According to LDA, cubic NaNbO6PbZr in F-43m has an atomic volume of 13.0 Å³/atom.

At the PBE+D3 level, cubic Ca3NP in Pm-3m (remark: without LO-TO splitting) shows a highest Γ-point phonon frequency of 385 cm-1.

According to PET-MAD-S 1.6 (machine-learned potential), beta-O2Sb has an atomic volume of 12.9 Å³/atom. Measurements on it find a volume of 12.66 Å³/atom (diffraction).

At the PBE level, tetragonal BiFeSnSr in I4/mmm (remark: doubtful: it includes the strain energy of another functional's geometry) shows an E_form of -0.11 eV per atom.

At the PBE level, C15 Co2Ti in Fd-3m (under uniaxial strain of -1.5% in the [001] direction) shows a density of states at the Fermi energy of 1.513 states/eV per atom, an E_strain of 1.994 meV per atom and a longitudinal stress in uniaxial tension (+) or compression (−) of -3.544 GPa.

According to PBE, rhombohedral HfO3Pb in R3m has an atomic volume of 14.6 Å³/atom. Experimentally, HfO3Pb (Pbam) has a volume of 13.97 Å³/atom (diffraction).

At the MACE-MPA-0 (machine-learned potential) level, orthorhombic Ag4CuNiSb2 in Pmm2 shows an atomic volume of 18.0 Å³/atom.

At the PBEsol level, σ-Ni2O7P2 ((001) plane strained biaxially by -2%) (remark: not the ground state) shows a largest atomic spin magnetic moment of 1.613 μB, an E_strain of 5.889 meV per atom and an average in-plane normal stress (+ tensile, − compressive) of -4.477 GPa.